Simulation summary

| formula | space group | system | experimental value | functional | volume [Å³ per atom] |
|---|---|---|---|---|---|
| VMoGe4 | #67 | 2 + 2 superlattice | - | r²SCAN+SOC | 15 |
| ordered YSn0.5Ge0.5 | #38 | 1 + 1 superlattice | - | PET-MAD-S 1.6 (machine-learned potential) | 25 |
| MoAl5 | #182 | - | volume = 15.43 Å³/atom (diffraction) | DFT-PBEsol | 15 |
| Fe4Pt6CoNi | #123 | 2 + 2 superlattice | - | EAM (force field) | 13 |
| Ca2Cu3Ga | #166 | - | - | DFT-PBEsol | 17 |
| Hf3Ti3Au2 | Pmma | 2 + 2 superlattice | - | PET-OMat-S (machine-learned potential) | 19 |
| 3R-MoSe2 | R3m | - | - | DFT (LDA) | 20 |
| SrC2 | #12 | - | SrC2 (I4/mmm): volume = 19.09 Å³/atom (diffraction) | DFT-r2SCAN | 19 |
| CoNiCuSn | #6 | 2 + 2 superlattice | - | PET-OMat-S (machine-learned potential) | 13 |
| BaC2 | #12 | - | - | rMS-RPBEl | 24 |
| Al2Ga2N2PAs | #8 | 2 + 2 superlattice | - | PET-OMat-S (machine-learned potential) | 16 |
| TaZn3 | #187 | - | - | MACE-MPA-0 (machine-learned potential) | 16 |
| FeCo2Ni2 | P4/m | 1 + 1 superlattice | - | DFT-PBEsol | 11 |
| rock salt LaN | #225 | - | volume = 18.62 Å³/atom (diffraction) | PET-OMat-S (machine-learned potential) | 19 |
| HgCu2SbS4 | #121 | - | - | DFT-r2SCAN | 22 |
| ordered ZnSe0.5S0.5 | #115 | 2 + 2 superlattice | - | DFT-PBEsol | 21 |
| In2TeSe | R3m | - | - | DFT-r2SCAN | 28 |
| ordered ReAl0.5Ga0.5Si | #99 | 1 + 1 superlattice | - | DFT-PBEsol | 14 |
| SrAuZn | #62 | - | - | DFT-PBEsol | 23 |
| HfTiC | #160 | 1 + 1 superlattice | - | PET-OMAD-S (machine-learned potential) | 15 |
| Cu3Ni3C2 | R32 | 1 + 1 superlattice | - | PET-OMat-S (machine-learned potential) | 10 |
| Ti2In2N | R-3m | - | - | DFT-r2SCAN | 16 |
| PdAu | P-3m1 | 3 + 3 superlattice | - | DFT (LDA) | 15 |
| ordered In0.5Ga0.5P | #113 | 2 + 2 superlattice | - | GFN1-xTB (tight binding) | 25 |